YAsS4 (P-1) | r2SCAN+rVV10 | effective mass mn* for electrons 12° away from [110]: 0.55 mₑ | effective mass mn* for electrons 17° away from [1−10]: 0.71 mₑ | me* at 18° from c: 4.8 mₑ
La12Ni6Si (Im-3) | r2SCAN | 11 component of the elastic stiffness tensor in Voigt notation: 54.9 GPa | 12 component of the elastic stiffness tensor in Voigt notation: 31.5 GPa | 44 component of the elastic stiffness tensor in Voigt notation: 6.7 GPa
HfSn2 (P6222) | r2SCAN | Fermi-level density of states: 0.38 per eV per atom
Sc2Pd2Au (P4/mbm) | r2SCAN | ρλ product along the least favorable axis: 14.3 ×10⁻¹⁶ Ω m²
RbTiSeS2 (P-1) | HSE06 | computed Eg (direct): 1.61 eV | computed electronic band gap Eg with SOC included: 1.55 eV
Y3OsO7 (C2221) | HSE06 | computed Eg (direct): 2.42 eV
triclinic rubidium niobate | r2SCAN | 45 component of the elastic stiffness tensor in Voigt notation: -2.0 GPa | 46 component of the elastic stiffness tensor in Voigt notation: -7.0 GPa | 56 component of the elastic stiffness tensor in Voigt notation: -0.5 GPa
Ba2U(SH)S4 (Cmc21) | r2SCAN+rVV10 shifted to the HSE06 gap | refractive index along the a axis at 589 nm: 2.44 | refractive index n along [010] at λ = 589 nm: 2.52 | index of refraction along c at a wavelength of 589 nm: 2.27
BaFe2Se3 (Pmc21) | r2SCAN+rVV10 | energy offset ΔE to the next same-spin valence band: 0.00 eV
SrAuAl4Ge2 (R-3m) | r2SCAN | imaginary part of the dielectric constant due to interband transitions at 3 eV: 17 | imaginary part of the dielectric constant due to interband transitions at 5 eV: 7.4
Y3ScZn4 (R-3m) | r2SCAN | imaginary part of the dielectric constant due to interband transitions at 0.5 eV: 15 | imaginary part of the dielectric constant due to interband transitions at 0.75 eV: 7.9 | imaginary part of the dielectric constant due to interband transitions at 1 eV: 12 | imaginary part of the dielectric constant due to interband transitions at 1.25 eV: 17 | imaginary part of the dielectric constant due to interband transitions at 1.5 eV: 19 | imaginary part of the dielectric constant due to interband transitions at 2 eV: 17
YSc2RhPd2Sn3 (Amm2) | r2SCAN | ρλ product along the least favorable axis: 88.2 ×10⁻¹⁶ Ω m²
chromium(VI) oxide (CrO3) (P21/c) | r2SCAN+rVV10 shifted to the HSE06 gap | photon energy hν at the 1 per micron onset of direct absorption: 3.21 eV | computed blueshift of the absorption onset from the bandgap: 0.07 eV | photon energy hν at the 10 per micron onset of direct absorption: 3.77 eV | absorption coefficient at 589 nm from direct transitions: 0.00 per μm | limiting efficiency of a 0.5-micrometre-thick solar cell based on the direct absorption spectrum: 2.7 %
(C4H6O6)(C4H4N2) (P1) | r2SCAN+rVV10 | mean C Bader volume: 7.5 Å^3 | mean H Bader volume: 4.1 Å^3 | mean O Bader volume: 16.3 Å^3 | mean N Bader volume: 14.3 Å^3
CaS (P63/mmc) | r2SCAN | cell volume per atom: 23.4 Å3/atom; vs observed: CaS (Fm-3m): volume 23.03 Å³/atom (diffraction)
Zr2Ni2IrPtAl2 (P-4m2) | r2SCAN | avg. Bader charge (Zr): 1.69 e | avg. Bader charge (Ni): -0.68 e | avg. Bader charge (Ir): -2.74 e | avg. Bader charge (Pt): -2.46 e | avg. Bader charge (Al): 1.59 e
YFeSbO6 (P312) | r2SCAN+U | effective density of states in the valence band at 300 K: 7.6e+19 cm⁻³ | energy offset ΔE to the next same-spin valence band: 0.68 eV | splitting between the highest spin-up and highest spin-down valence states: 0.59 eV
BiTaW2O10 (Amm2) | r2SCAN+SOC | spin splitting of the valence band: 12 meV | conduction-electron spin splitting: 7 meV | conduction-band spin-splitting coefficient α: 0.20 eV Å
KU2(PO4)3 (R-3c) | r2SCAN+U | G: 28.5 GPa | Young's modulus: 76.2 GPa | Poisson's ratio: 0.34 | D_calc: 4.36 g cm⁻³ | modulus of hydrostatic compression: 77.4 GPa | universal anisotropy factor AU: 0.28
Tl2Cr2GeS6 (C2/m) | r2SCAN | effective mass of electrons: 2.10 mₑ
YPuO4 (P4/mmm) | r2SCAN+U | occupation n_2p per O atom: 4.7 | centroid of the occupied O 2p PDOS (E_VBM = 0): -2.35 eV
Na2Cu2(P2O7)F2 (C2/c) | r2SCAN | B0: 58 GPa
Sr6Pt2N (P21/c) | r2SCAN (remark: metallic, and in good metals electrons carry most of the heat) | Pugh ratio (K/G): 2.07 | longitudinal speed of sound: 3.11 km/s | shear-wave speed cs: 1.69 km/s | Debye sound velocity vD: 1.88 km/s | T_Debye: 178 K | glass limit of κ_lat: 0.36 W/(m·K)
La2Au3Ga2 (Cmcm) | r2SCAN | volume-normalized absorption cross section of a small nanosphere in water (400–700 nm): 19 μm²/μm³ | volume-normalized absorption cross section of a small nanosphere in water (700–1350 nm): 5.8 μm²/μm³